How well do first-principles methods describe thiospinel FeRh2S4?

Lattice constant a
- calculated, r2SCAN meta-GGA: 9.601 Å
- experiment: 9.8 Å (spinel, impure sample)
- experiment: 9.902 Å (experimental value quoted from ICSD 174045)